Calculated properties

According to CHGNet 0.3.0 (machine-learned potential), MnTiO3 [R3c] (at 2.5 GPa) has a V/N of 11 Å^3/atom. Experimentally, MnTiO3 (R-3) at ambient pressure has a volume of 10.89 Å³/atom (diffraction).
At the DFT (PBEsol) level, PZT 50/50 [P4/mmm] shows a V/N of 13 Å^3/atom.
According to PET-OMat-S (machine-learned potential), C1 Hf1 Mo1 N1 [P3m1] (biaxially strained by +3% in the (0001) plane) has a V/N of 11 Å^3/atom.
At the DFT-LDA level, AlGa3As4 [Cm] (Cm order with 46% unlike pairs) shows a V/N of 22 Å^3/atom.
At the PET-OMat-S (machine-learned potential) level, Ge2 Pd1 Ru1 [Pmn21] (biaxially strained by -0.75% in the (100) plane) shows a V/N of 16 Å^3/atom.
At the DFT (PBEsol) level, Ba1 Cu1 Hf1 O4 [I4mm] (at p = 8 GPa) shows a V/N of 13 Å^3/atom.
At the DFT (PBEsol) level, cubic cesium tin bromide [Pm-3m] shows a V/N of 39 Å^3/atom.
According to DFT (PBE), V8CN [P4/mmm] has a V/N of 12 Å^3/atom.
At the DFT (PBEsol) level, ordered NiAs0.5Sb0.5 [P-6m2] (at p = 8 GPa) shows a V/N of 15 Å^3/atom.
According to SevenNet-0 (machine-learned potential), NbMoCSi [Pmm2] has a V/N of 13 Å^3/atom.
At the PET-OMat-S (machine-learned potential) level, Ge2 Hf1 O8 Si1 [Pmmm] (at p = 7.5 GPa) shows a V/N of 10 Å^3/atom.
At the r2SCAN meta-GGA level, As1 Mo1 Si1 [P4/nmm] shows a V/N of 15 Å^3/atom.